We ran PET-MAD-S 1.6 (machine-learned potential) on antifluorite Li2Te (Fm-3m) (-1.2% uniaxial strain along [111]) and found that its mean atomic volume is 22.7 Å³ per atom. As measured, unstrained Li2Te (Fm-3m) has a volume of 22.93 Å³/atom (diffraction).
When diamond-cubic Ge (Fd-3m) is calculated with PET-OMAD-S (machine-learned potential), the mean atomic volume is 22.8 Å³ per atom. In experiments on it, the volume is 22.63 Å³/atom (298 K, diffraction).
We ran GFN1-xTB (tight binding) on trigonal AlGaP₂ (P3m1, trigonal) (under biaxial strain of -1% in the (0001) plane) and found that its mean atomic volume is 21.6 Å³ per atom.
We ran PET-MAD-S 1.6 (machine-learned potential) on layered lithium niobite (under biaxial strain of +0.75% in the (0001) plane) and found that its mean atomic volume is 9.7 Å³ per atom. Experiment gives unstrained LiNbO2 (P63/mmc) a volume of 9.66 Å³/atom (diffraction).